First-principles data

With LDA, we obtain for MoAl (Fd-3m) (remark: without LO-TO splitting) a top zone-centre optical mode of 363 1/cm.

With SevenNet-l3i5 (machine-learned potential), we obtain for AlNiCu4 (P4/mmm) (remark: without LO-TO splitting) a top zone-centre optical mode of 244 1/cm.

Calculations on Hf2TiPt9 (P-3m1) (biaxially strained by -2.25% in the (0001) plane) with r2SCAN (remark: without LO-TO splitting) yield a top zone-centre optical mode of 208 1/cm.

With MACE-MPA-0 (machine-learned potential), we obtain for MnNi5 (Cmmm) (remark: without LO-TO splitting) a top zone-centre optical mode of 251 1/cm.

Calculations on LaRhCo2 (R-3m) with r2SCAN (remark: without LO-TO splitting) yield a top zone-centre optical mode of 249 1/cm.

With PBEsol, we obtain for CdZn3S2Se2 (Pm) (remark: without LO-TO splitting) a top zone-centre optical mode of 318 1/cm.

Calculations on Ag2GaAlSe4 (I-4) with PBEsol (remark: without LO-TO splitting) yield a top zone-centre optical mode of 341 1/cm.

With r2SCAN, we obtain for BaGaAlSe4 (P4/nbm) (biaxially strained by -1.5% in the (001) plane) (remark: without LO-TO splitting) a top zone-centre optical mode of 397 1/cm.

With PBEsol, we obtain for V2Al (Cmcm) ((010) biaxial strain, ε_∥ = +3%, ε_⊥ = 0) (remark: without LO-TO splitting) a top zone-centre optical mode of 356 1/cm.

Calculations on CdZn3S2Te2 (R3m) with r2SCAN (remark: without LO-TO splitting) yield a top zone-centre optical mode of 327 1/cm.

With PBEsol, we obtain for PdCu4 (I4/m) (uniaxial ε_[001] = +2.25%, ε_⊥ = 0) (remark: without LO-TO splitting) a top zone-centre optical mode of 222 1/cm.

Calculations on GaB4N3P2 (Imm2) with PET-MAD-S 1.6 (machine-learned potential) (remark: without LO-TO splitting) yield a top zone-centre optical mode of 1017 1/cm.

Calculations on Co2Si2Ge (P-3m1) with HSE06 (remark: without LO-TO splitting) yield a top zone-centre optical mode of 416 1/cm.

Calculations on perovskite GdScO3 (-1% axial strain in the [001] direction) with HSE06 (remark: without LO-TO splitting) yield a top zone-centre optical mode of 673 1/cm. Experimentally, unstrained GdScO3 (Pnma) has a highest zone-centre phonon of 669 cm⁻¹ (single crystal, polarized Raman scattering at room temperature).

Calculations on LiZrNO (P-6m2) with PET-MAD-S 1.6 (machine-learned potential) (remark: without LO-TO splitting) yield a top zone-centre optical mode of 587 1/cm.

With PET-OMat-S (machine-learned potential), we obtain for wurtzite MgSe (biaxially strained by -1.5% in the (10-10) plane) (remark: without LO-TO splitting) a top zone-centre optical mode of 285 1/cm.

Calculations on CaAuZn2Si (I4mm) with HISS (remark: without LO-TO splitting) yield a top zone-centre optical mode of 340 1/cm.

Calculations on NSe2O (P-1) (P = 2 GPa) with HSE06+D3(BJ) (remark: without LO-TO splitting) yield a top zone-centre optical mode of 906 1/cm.

With PET-OMAD-S (machine-learned potential), we obtain for RbLaSe2 (R-3m) (remark: without LO-TO splitting) a top zone-centre optical mode of 140 1/cm.

Calculations on ScSi (Cmcm) (on the lattice of YSi) with r2SCAN (remark: without LO-TO splitting) yield a top zone-centre optical mode of 290 1/cm.

Calculations on ZrSi2C3 (P3m1) with PBEsol (remark: without LO-TO splitting) yield a top zone-centre optical mode of 887 1/cm.

With PBEsol, we obtain for Cs2ThBr5I (I4mm) (+0.8% uniaxial strain along [100]) (remark: without LO-TO splitting) a top zone-centre optical mode of 189 1/cm.

Calculations on Cr2InB2 (Cmmm) with r2SCAN (remark: without LO-TO splitting) yield a top zone-centre optical mode of 899 1/cm.

With AM05, we obtain for Li3TaO4 (I-42m) (using the Li3VO4 cell parameters) (remark: without LO-TO splitting) a top zone-centre optical mode of 843 1/cm.

With r2SCAN, we obtain for SrPdAg4 (P-6m2) (remark: without LO-TO splitting) a top zone-centre optical mode of 203 1/cm.

With PBEsol, we obtain for ordered Zn0.75Hg0.25S (Cmmm) (remark: without LO-TO splitting) a top zone-centre optical mode of 307 1/cm.

Calculations on Cu2HgSnTe4 (I-42m) (sheared by +2.25% between the [110] and [001] axes) with LDA (remark: without LO-TO splitting) yield a top zone-centre optical mode of 189 1/cm.

With PBEsol, we obtain for CdMg3SeTe3 (Amm2) (remark: without LO-TO splitting) a top zone-centre optical mode of 285 1/cm.

With PET-OMAD-S+D3(BJ) (machine-learned potential), we obtain for Ag2InGaSe2Te2 (C2) ((001) biaxial strain, ε_∥ = +3%, ε_⊥ = 0) (remark: without LO-TO splitting) a top zone-centre optical mode of 207 1/cm.

Calculations on Ti2IrAg (P4/mmm) (using the Sc2IrAg cell parameters) with MACE-MPA-0 (machine-learned potential) (remark: without LO-TO splitting) yield a top zone-centre optical mode of 211 1/cm.

Calculations on La4NiAl3 (Pmm2) with PBEsol (remark: without LO-TO splitting) yield a top zone-centre optical mode of 341 1/cm.

With optB88-vdW, we obtain for CaPtN (P4/mmm) (remark: without LO-TO splitting) a top zone-centre optical mode of 826 1/cm.